First-principles data

Cs5P5Se12 (P-4, tetragonal) by BEEF-vdW => theoretical minimum vertical gap between the valence and conduction bands 1.55 eV [measured: optical gap = 2.17 eV (approximate, absorption edge)]
alpha-nickel sulphide by vdW-DF-cx => net spin moment 0.00 Bohr magnetons per atom
InVO4 (Cmcm) by optB86b-vdW => polycrystalline shear modulus G 41.5 GPa, orientation-averaged Young's modulus 106 GPa, Poisson coefficient ν in the isotropic approximation 0.279, C11 200 GPa, C12 63.0 GPa, C13 71.9 GPa
zinc monoselenide, on the r2SCAN+rVV10 structure by r²SCAN (remark: of the electrons alone, at long wavelengths) => refractive index n 2.53, birefringence magnitude 0.000 [measured: refractive index = 2.4 (at 2500 nm)]
RbH2PO4 (I-42d) by r2SCAN0 => a-axis length 7.532 Å, cell length c 7.243 Å [measured: a = 7.58, c = 7.28 Å (H2_2 (KH2PO4 type))]
alpha-anhydrous beryllium sulfate by DFT-LDA => E_f -2.17 eV atom⁻¹ [measured: formation enthalpy = -288.05 kcal/mol, or -2.0818 eV/atom (α, 298 K)]
rock-salt NaCl (Fm-3m) by GGA-PBE (remark: of the electrons alone, at long wavelengths) => refractive index n 1.57, birefringence magnitude 0.000 [measured: refractive index = 1.54 (approximate)]
vacancy-ordered double perovskite rubidium hexabromostannate(IV) (Fm-3m, cubic) by HSE => theoretical E_gap 2.56 eV
sulvanite Cu3NbS4 (P-43m) by B3LYP => E_f -0.81 eV atom⁻¹
Cs3Nb2AsSe11 (Cc) by DFT-LDA => volume per atom 28.8 Å^3/atom [measured: volume = 31.08 Å³/atom (diffraction)]
Ti2CS (P63/mmc) by vdW-DF-cx => a-axis length 3.175 Å, cell length c 11.179 Å [measured: a = 3.21, c = 11.22 Å (MAX phase)]
inyoite (CaB3O3(OH)5·4H2O) by BEEF-vdW => volume per atom 9.2 Å^3/atom
rutile TiO2 (P42/mnm) by PBE0 => theoretical minimum vertical gap between the valence and conduction bands 4.20 eV [measured: smallest direct gap = 3.2 eV (rutile)]
L12 Mn3Ir (Pm-3m) by B3LYP => net spin moment 1.02 Bohr magnetons per atom
dipotassium trimolybdate (C2/c, monoclinic) by revPBE+D3 => high-frequency dielectric constant ε∞ 3.21
L12 Pd3Sn by HSEsol => a-axis length 3.955 Å [measured: a = 3.97 Å (cubic (fcc))]
rubidium tetrachlorocuprate(II) (Cmce, orthorhombic) by HSE06+D3 => theoretical E_gap 2.54 eV
strontium dinitrate (Pa-3, cubic) by HSEsol => a-axis length 7.717 Å [measured: a = 7.83 Å (G2_1 type, cubic)]
cubic cesium hexabromostannate(IV) by B3LYP => E_f -1.36 eV atom⁻¹
tetragonal sodium tetrathioantimonate (P-421c, tetragonal) by HSE06+D3 (remark: the highest polar mode's) => transverse optical phonon frequency at the Γ point 412 1/cm
fluorite uranous oxide by vdW-DF3-opt2 => bulk elastic modulus 213 GPa [measured: bulk modulus = 212 GPa]
LiGdF4 (I41/a) by vdW-DF3-opt2 => theoretical E_gap 4.71 eV
CdCl2-type nickelous chloride by GGA-PBE => net spin moment 0.67 Bohr magnetons per atom
antifluorite dipotassium monosulfide by HSEsol => E_f -1.17 eV atom⁻¹ [measured: formation enthalpy = -1.315 eV/atom (298 K)]
Nb5Ge3 (I4/mcm) by r2SCAN+D3 => E_f -0.57 eV atom⁻¹
CaSi2B2O8 (Pnma, orthorhombic) by BLYP (remark: of the electrons alone, at long wavelengths) => refractive index n 1.66, birefringence magnitude 0.00566 [measured: refractive index = 1.633 (danburite, at 589 nm), size of the birefringence = 0.006 (danburite, single crystal, at 589 nm, approximate, yellow natural gem)]
Heusler Ni2TiGa by BLYP => spin moment per Ni atom 0.00 Bohr magnetons, spin moment per Ti atom 0.00 Bohr magnetons
Ba3Gd2P4S16 (Pbcn) by GGA-PBEsol => a-axis length 18.936 Å, b lattice parameter 10.214 Å, cell length c 12.554 Å [measured: a = 19.127, b = 10.28, c = 12.648 Å (293 K, diffraction, on the paper's own axes)]
C15 ZrCr2 (Fd-3m, cubic) by RPBE => volume per atom 15.5 Å^3/atom [measured: volume = 15.65 Å³/atom (diffraction)]
copper zinc tin sulphide (I-4, tetragonal) by GGA-PBE => E_f -0.47 eV atom⁻¹ [measured: formation enthalpy = -467.6 kJ/mol]
tetragonal rutile tin(IV) oxide by RPBE => a-axis length 4.875 Å, cell length c 3.251 Å [measured: a = 4.737, c = 3.186 Å (tetragonal)]
chernovite (yttrium orthoarsenate), on the r2SCAN structure by HSE => theoretical minimum vertical gap between the valence and conduction bands 6.11 eV